First-principles data

iron nickel boride FeNiB (Ima2), (010) surface, film thickness 7.5 Å by vdW-DF-cx (remark: doubtful: it includes the strain energy of another functional's geometry) => γ_surf 3.5 J m-2
chalcopyrite LiGaTe2 (I-42d), (110) surface, 6.8 Å film by DFT (PBE) => γ_surf 0.3 J m-2
MgPbSSe (11-20) (R3m), film thickness 6.1 Å by DFT (PBE) => VBM depth below vacuum 4.6 eV
B2 TiRu (Pm-3m), neutral Ru vacancy, supercell of 32 atoms, under ruthenium-rich conditions by SevenNet-l3i5 (machine-learned potential) => formation energy 2.6 eV
SnSi2O6 (C2/c), neutral Sn vacancy, 36-site supercell by DFT (PBEsol) => computed widest band gap in the vicinity of the Fermi level 3.055 eV, computed energy gap between occupied and unoccupied states 0.000 eV
grattarolaite (Fe3PO7) (R3m) by DFT (PBE) (remark: not the ground state) => maximum spin magnetic moment on a single atom 4.050 μB; vs experimental value: ordered moment 4.3 μB (rhombohedral, non-centrosymmetric, powder, for Fe)
B2O3 (R-3c), two-dimensional (2D) nanosheet, 4 layers thick by DFT-LDA => VBM depth below vacuum 7.5 eV
NaCl-type NaH (001), film thickness 7.2 Å by WC => computed direct band gap 4.346 eV
Ga5PAs4 (Cm), Ga-site Hg (site 3 of 5), site fraction 1/15 by r2SCAN+SOC (remark: doubtful: it includes the strain energy of another functional's geometry) => substitution energy E_sub 1.7 eV
In5P3Sb2 (Imm2), (100) surface, 4.3 Å film by r2SCAN+D3(BJ) => CBM depth below vacuum 3.6 eV
intermetallic LiPd2Sn (Fm-3m) by DFT (PBE) => V/N 16 Å³/atom; vs experimental value: volume 15.36 Å³/atom (diffraction)
monoclinic BaBiO3 (C2/m) by r2SCAN meta-GGA => average bond length from Bi to its 6 closest atoms 2.216 angstrom
intermetallic NiCuAl (Cm) by r2SCAN meta-GGA (remark: doubtful: it includes the strain energy of another functional's geometry) => enthalpy of formation -0.3 eV atom⁻¹
rhombohedral GeTe (11-20), film thickness 10.4 Å by HSE06@PBE => CBM depth below vacuum 4.0 eV; vs experimental value: GeTe (R3m): electron affinity 4.2 eV (2e+20 carriers per cm³, from Al-Al2O3-GeTe junction, tunnelling)
Al2InB3SbAs5 (Cm) by r2SCAN meta-GGA => V/N 20 Å³/atom
IrRuNi2Cu4Al8 (Immm) by rSCAN => mean density of states in a window of roughly ±0.4 eV centred on EF 0.349 states/eV per atom
AlB3P4, two-dimensional (2D) nanosheet by r2SCAN meta-GGA => VBM depth below vacuum 5.4 eV
In2GaP3 (Imm2), (010) surface, 18.2 Å film by HSE06@PBE => CBM depth below vacuum 3.7 eV
beryllium zinc oxide Be5ZnO6 (Cm), neutral Be vacancy (site 5 of 5), 36 atoms per supercell, pure elements as reference by r2SCAN meta-GGA => formation energy 8.8 eV
BiSb7Te12 (R3m) by DFT-LDA => V/N 31 Å³/atom
InSbSe3 (R3m), two-dimensional (2D) nanosheet, layer number N = 1 by PBE+D3(BJ) => average distance from each atom to its closest neighbor 2.771 angstrom, vertical height h between the lowest and highest atoms 6.592 angstrom, unit-cell edge length a 4.001 angstrom
hafnium titanium silicide HfTiSi4 (P2/c) by r2SCAN+rVV10 => mean density of states in a window of roughly ±0.4 eV centred on EF 0.308 states/eV per atom
Pb3SSe2 (001) (Immm), film thickness 12.8 Å by DFT (PBEsol) => VBM depth below vacuum 4.7 eV
InGaNAs (R3m) by PET-OMat-S (machine-learned potential) => minimum optical phonon frequency ω_min at the Γ point (imaginary modes negative) 72.09 cm^-1